Computed values

## Ca3Cu2Cd2P4 (P-3m1), on the lattice of Ca3Cu2Zn2P4
PET-OMAD-S (machine-learned potential) results
B0: 93 GPa

## In₂Rh₈TiHf₅ (No. 10), under biaxial strain of +1.2% in the (100) plane
r²SCAN results
atomic volume: 17.1 Å3/atom

## Al₃B₃Sb₄As₂ (No. 156), under biaxial strain of -2.4% in the (0001) plane
r²SCAN results
strain perpendicular to the (0001) plane: 1.075 %

## Hf3TiPt6 (Amm2), -0.5% biaxial strain in the (001) plane
PBEsol results
atomic volume: 16.7 Å3/atom

## PbAlFe₁₄ (No. 65)
r²SCAN results
atomic volume: 12.7 Å3/atom

## Ga₂B₂N₃Sb (No. 156), in the Ga₂B₂N₃As lattice
r²SCAN+rVV10 results
average nearest-neighbor distance ⟨dNN⟩: 1.887 angstrom
average nearest-neighbor distance at the 3-coordinate Sb site: 2.148 angstrom

## Ba₂P₂O₇ (No. 12)
PBEsol results
atomic volume: 16.5 Å3/atom
experiment: Ba2P2O7 (Pnma): volume = 16.36 Å³/atom (296 K, diffraction)

## HfZrPt2AlBi (I-4), +1% uniaxial strain along [001]
mBJ results
calculated band gap Eg: 1.00 eV

## Zn5HgSe3Te3 (P3m1)
PBEsol results
atomic volume: 26.1 Å3/atom

## MoNbS4 (Pmmn)
mBEEF results
remark: doubtful: it includes the strain energy of another functional's geometry
ΔHf: -0.94 eV/atom

## C₅FeO₅ (No. 15), under biaxial strain of -2.4% in the (100) plane
r²SCAN+D3(BJ) results
calculated band gap Eg: 3.85 eV

## AlCuAg₂Se₄ (No. 82), uniaxial [001] strain of +3.6%, laterally clamped
r²SCAN results
average nearest-neighbor distance ⟨dNN⟩: 2.468 angstrom
minimum first-shell distance around Ag: 2.627 angstrom
d_max from Ag to its first coordination shell: 2.635 angstrom

## AuAgS4 (P2/c)
PET-OMat-S (machine-learned potential) results
B0: 31 GPa

## Sn₂Mo (No. 70)
LDA results
remark: doubtful: it includes the strain energy of another functional's geometry
ΔHf: -0.05 eV/atom

## As₄N₆O (No. 58), in the P₄N₆O lattice
B1WC results
calculated smallest direct gap: 3.824 eV

## MgCd₄S₅ (No. 119)
PET-MAD-S 1.6+D3(BJ) (machine-learned potential) results
B0: 62 GPa

## Co₉TaHf₂ (No. 166)
r²SCAN results
atomic volume: 12.2 Å3/atom

## CuZnInSe3 (Cm)
PBEsol0 results
calculated band gap Eg: 1.51 eV

## Fe₄Se₅ (No. 63)
PBEsol results
remark: not the ground state
mass density: 7.372 g/cm³
average nearest-neighbor distance ⟨dNN⟩: 2.368 angstrom
cell parameter a: 3.181 angstrom
lattice parameter b: 11.66 angstrom
c lattice constant: 15.02 angstrom
mean distance between the Se site and its first-shell neighbors: 2.419 angstrom

## V4Nb2MoWTe16 (Amm2)
HSE06 results
net magnetization: 0.18 μ_B/atom

## AlAg₅Co (No. 107)
r²SCAN results
remark: doubtful: it includes the strain energy of another functional's geometry
ΔHf: 0.13 eV/atom

## Cd₂Mg₂S₃Se (No. 166)
PBEsol results
mass density: 4.832 g/cm³
average nearest-neighbor distance ⟨dNN⟩: 2.662 angstrom
cell parameter a: 3.787 angstrom
c lattice constant: 37.24 angstrom
average nearest-neighbor distance at the 6-coordinate Cd site: 2.738 angstrom

## LuF₃ (No. 221), uniaxially strained by -1.2% along [001]
PBEsol results
remark: without LO-TO splitting
highest Γ-point phonon frequency: 476 cm⁻¹
experiment: unstrained LuF3 (Pnma): highest zone-centre phonon = 528 cm⁻¹ (295 K, polarized Raman)

## TiNb₃N₃ (No. 71)
SevenNet-l3i5 (machine-learned potential) results
atomic volume: 11.8 Å3/atom